{"formula": "ordered InP0.2As0.8", "sg": "I-4m2", "xc": "PET-MAD-S 1.6 (machine-learned potential)", "elastic constant C44 [GPa]": 34.12, "Poisson's ratio (Hill average)": 0.310, "Vickers hardness (empirical estimate) [GPa]": 3.748, "longitudinal speed of sound in a polycrystal [km/s]": 4.090, "transverse speed of sound in a polycrystal [km/s]": 2.145, "elastic Debye temperature [K]": 235.7}
{"formula": "InScSi2O7", "sg": "C2", "case": "ε_biax = -1% in the (010) plane", "xc": "PBE", "hole mass (harmonic mean over directions) [m_e]": 2.339}
{"formula": "Sb2Te2Se", "case": "sheet", "xc": "PBEsol", "lattice constant a [Å]": 4.151, "lattice constant b [Å]": 9.619, "mean distance to the nearest neighbour [Å]": 2.808, "height between the outermost atoms [Å]": 6.609}
{"formula": "lithium bismuth niobium oxide Li2BiNbO6", "sg": "R3", "xc": "PBEsol", "formation energy [eV/atom]": -1.92}
{"formula": "Al2AsBi", "sg": "R3m", "case": "in the Al2AsSb lattice", "xc": "mBJ", "computed smallest direct gap [eV]": 0.390}
{"formula": "ordered Si0.5Sn0.5", "sg": "P-3m1", "xc": "PET-OMat-S (machine-learned potential)", "formation energy [eV/atom]": 0.25}
{"formula": "NbV2MoSe6", "sg": "R3", "xc": "PBEsol", "density of states within about 0.2 eV of the Fermi level [states/eV per atom]": 0.681, "spin polarisation near the Fermi level [%]": 20.29, "largest spin moment on one atom [μB]": 1.093}
{"formula": "ordered Cd0.5Zn0.5Se", "sg": "P63mc", "case": "ε_biax = -3% in the (0001) plane", "xc": "PET-OMat-S (machine-learned potential)", "volume [Å³/atom]": 25.6}
{"formula": "Li2SeO3", "sg": "Cc", "xc": "WC", "electron effective mass [m_e]": 1.11}
{"formula": "ordered AlSe0.75S0.25", "sg": "P3m1", "case": "(0001)-plane biaxial strain: -1.5%, cell clamped out of plane", "xc": "PET-OMAD-S+D3(BJ) (machine-learned potential)", "remark": "without LO-TO splitting", "highest zone-center phonon [cm-1]": 479}
{"formula": "tetragonal lead titanate", "sg": "P4mm", "case": "(001)-plane biaxial strain: +2.4%, cell clamped out of plane", "xc": "PET-MAD-S 1.6 (machine-learned potential)", "energy relative to the unstrained cell [meV/atom]": 13.40, "mean in-plane stress, positive in tension [GPa]": 6.454}
{"formula": "antimony trisulfide", "sg": "Pnma", "case": "uniaxial strain ∥ [010]: +1.5%, transverse dimensions constant", "xc": "PBE+D3(BJ)", "remark": "without LO-TO splitting", "highest zone-center phonon [cm-1]": 323}
{"formula": "intermetallic Au6In4SnBi", "sg": "C2/m", "case": "ε_biax = -2.4% in the (010) plane", "xc": "PBE", "remark": "doubtful", "energy relative to the unstrained cell [meV/atom]": 7.057}
{"formula": "In2GaAlSb4", "sg": "Cm", "xc": "PET-MAD-S 1.6+D3(BJ) (machine-learned potential)", "bulk modulus [GPa]": 47}
{"formula": "Cs2LiSbI6", "sg": "Fm-3m", "case": "-0.75% biaxial strain in the (001) plane", "xc": "PBEsol", "electron effective mass [m_e]": 0.33}
{"formula": "molybdenum rhenium selenide MoReSe4", "sg": "P-6m2", "case": "at p = 2 GPa", "xc": "PBE+D3(BJ)", "volume [Å³/atom]": 18.7}
{"formula": "anatase hafnium oxide", "xc": "PBE", "remark": "doubtful", "energy relative to the fluorite structure [meV/atom]": -96.30}
{"formula": "BaCuRuAs2", "sg": "I-4m2", "xc": "r²SCAN", "lattice constant a [Å]": 4.097, "lattice constant c [Å]": 12.73, "density [g/cm³]": 7.023, "mean distance to the nearest neighbour [Å]": 2.635, "shortest distance from Ru to its first shell of neighbours [Å]": 2.431, "longest distance from Ru to its first shell of neighbours [Å]": 2.431}
{"formula": "vacancy-ordered double perovskite cesium platinum iodide", "xc": "r²SCAN", "volume [Å³/atom]": 43.0, "measured": "volume = 38.59 Å³/atom (diffraction)"}
{"formula": "strontium hafnium zirconium oxide Sr2HfZrO6", "sg": "I4/m", "case": "ε_biax = +1.6% in the (001) plane", "xc": "PBEsol", "volume [Å³/atom]": 13.9}
{"formula": "intermetallic Ni3Fe", "sg": "R-3m", "case": "(11-20)-plane biaxial strain: +1%, cell clamped out of plane", "xc": "PBEsol", "density of states within about 0.2 eV of the Fermi level [states/eV per atom]": 1.218, "mean Fermi velocity [10⁵ m/s]": 2.672, "spin polarisation near the Fermi level [%]": -67.51, "largest spin moment on one atom [μB]": 2.471, "energy relative to the unstrained cell [meV/atom]": 3.087, "mean in-plane stress, positive in tension [GPa]": 4.898, "measured": "unstrained Ni3Fe (Cu3Au type, Pm-3m): ordered moment = 2.97 μB (for Fe, ordered, neutron diffraction)"}
{"formula": "InCrV2O8", "sg": "C2/m", "xc": "PBE", "magnetic moment [μB/atom]": 0.25}
{"formula": "cesium lutetium bromide Cs3LuBr6", "sg": "Fm-3m", "xc": "SevenNet-l3i5 (machine-learned potential)", "remark": "without LO-TO splitting", "highest zone-center phonon [cm-1]": 167}
{"formula": "WSeTe", "case": "freestanding sheet", "xc": "HSE06@PBE", "ionization potential [eV]": 4.93}
{"formula": "L12 Pd3La", "sg": "Pm-3m", "xc": "PBE", "bulk modulus [GPa]": 108}
{"formula": "GeSi4C4Sn", "sg": "P3m1", "case": "ε_biax = -1% in the (10-10) plane", "xc": "PBEsol", "volume [Å³/atom]": 13.0}
{"formula": "1T-niobium diselenide", "case": "ε_biax = -1.5% in the (0001) plane", "xc": "GFN1-xTB (tight binding)", "remark": "without LO-TO splitting", "highest zone-center phonon [cm-1]": 282}
{"formula": "zinc gallium aluminum oxide Zn2GaAl3O8", "sg": "Cm", "case": "ε_biax = +0.8% in the (100) plane", "xc": "SevenNet-0 (machine-learned potential)", "energy relative to the unstrained cell [meV/atom]": 1.463, "mean in-plane stress, positive in tension [GPa]": 2.727}
{"formula": "rhombohedral LaGaO3", "sg": "R-3c", "xc": "PBEsol", "lattice constant a [Å]": 5.526, "lattice constant c [Å]": 13.27, "density [g/cm³]": 7.283, "mean distance to the nearest neighbour [Å]": 2.060, "shortest distance from Ga to its first shell of neighbours [Å]": 1.975, "longest distance from Ga to its first shell of neighbours [Å]": 1.975, "measured": "a = 5.543, c = 13.433 Å (diffraction); LaGaO3 (perovskite, Pnma): density = 7.208 g/cm³ (from unit-cell volume)"}
{"formula": "barium lead tin oxide BaPbSn2O6", "sg": "Amm2", "xc": "PBE", "computed band gap [eV]": 1.06}
{"formula": "ordered Hf0.5Ti0.5O2", "sg": "Cm", "case": "ε_biax = +2% in the (010) plane", "xc": "PW91", "remark": "doubtful", "electron effective mass [m_e]": 5.07}
{"formula": "zinc mercury sulfide Zn2HgS3", "sg": "P3m1", "xc": "Stillinger-Weber (force field)", "lowest optical phonon at the zone centre (negative if imaginary) [cm⁻¹]": 33.43}